Simulation summary

| Formula | Symmetry | System | Method | Result | experiment |
|---|---|---|---|---|---|
| CoMoNb | Cm | ordered Cm structure | PBEsol | density 9.539 g/cm^3; average nearest-neighbor distance ⟨dNN⟩ 2.542 angstrom; a-axis lattice constant 7.901 angstrom; b 7.552 angstrom; lattice constant c 6.124 angstrom; conventional unit-cell parameter β 109.2 deg | - |
| SrAu2GeO4 | I222 | - | PBEsol | density 8.021 g/cm^3; b 6.626 angstrom; lattice constant c 6.809 angstrom | - |
| Cu5Pt2Ni | Pmmm | - | r2SCAN | density 12.72 g/cm^3; average nearest-neighbor distance ⟨dNN⟩ 2.573 angstrom; a-axis lattice constant 2.709 angstrom; b 5.219 angstrom; lattice constant c 7.078 angstrom; ⟨d⟩ from the Pt site to its 12 NNs 2.608 angstrom | - |
| Sn2Hf | Cmcm | - | r2SCAN | density 10.16 g/cm^3; average nearest-neighbor distance ⟨dNN⟩ 2.968 angstrom; a-axis lattice constant 4.127 angstrom; b 15.69 angstrom; lattice constant c 4.198 angstrom; mean first-shell distance ⟨R⟩ for the Sn site 3.007 angstrom | - |
| Mo2VSi2 | P4/mbm | - | r2SCAN | density 7.156 g/cm^3; average nearest-neighbor distance ⟨dNN⟩ 2.471 angstrom; a-axis lattice constant 6.456 angstrom; lattice constant c 3.329 angstrom; ⟨d⟩ from the Mo site to its 6 NNs 2.530 angstrom | - |
| V2NbSb | Cmcm | - | r2SCAN | density 7.672 g/cm^3; average nearest-neighbor distance ⟨dNN⟩ 2.557 angstrom; a-axis lattice constant 3.371 angstrom; b 10.45 angstrom; lattice constant c 7.777 angstrom; ⟨d⟩ from the Sb site to its 9 NNs 2.786 angstrom | - |
| C18H12AuS12 | P-1 | - | r2SCAN+D3(BJ) | density 2.460 g/cm^3; average nearest-neighbor distance ⟨dNN⟩ 1.375 angstrom; a-axis lattice constant 6.374 angstrom; b 7.339 angstrom; lattice constant c 12.11 angstrom; ⟨d⟩ from the Au site to its 4 NNs 2.359 angstrom | a = 6.413, b = 7.551, c = 12.154 Å (synchrotron X-ray powder diffraction, on the paper's own axes) |
| arsenious sulfide | P21/m | - | PBEsol | density 3.828 g/cm^3; average nearest-neighbor distance ⟨dNN⟩ 2.406 angstrom; a-axis lattice constant 6.599 angstrom; b 3.579 angstrom; lattice constant c 9.039 angstrom; conventional unit-cell parameter β 90.50 deg | As2S3 (orpiment, P21/c): density = 3.43 g/cm³ (298 K) |
| Zn2Cu4SiGeSe4Te4 | Amm2 | - | r2SCAN | density 5.639 g/cm^3; average nearest-neighbor distance ⟨dNN⟩ 2.445 angstrom; a-axis lattice constant 8.138 angstrom; b 8.248 angstrom; lattice constant c 11.51 angstrom; ⟨d⟩ from the Se site to its 4 NNs 2.442 angstrom | - |
| SnAuPd | F-43m | - | r2SCAN | density 11.17 g/cm^3; average nearest-neighbor distance ⟨dNN⟩ 2.731 angstrom; a-axis lattice constant 6.308 angstrom; ⟨d⟩ from the Pd site to its 4 NNs 2.731 angstrom | - |
| PbSiCl6 | Fm-3m | - | HSE06 | density 2.831 g/cm^3; average nearest-neighbor distance ⟨dNN⟩ 2.296 angstrom; a-axis lattice constant 10.17 angstrom; ⟨d⟩ from the Pb site to its 6 NNs 2.870 angstrom | - |
| RuCu3Ni5 | I-4m2 | - | r2SCAN | density 7.992 g/cm^3; average nearest-neighbor distance ⟨dNN⟩ 2.401 angstrom; a-axis lattice constant 3.385 angstrom; lattice constant c 21.22 angstrom; mean first-shell distance ⟨R⟩ for the Ni site 2.581 angstrom | - |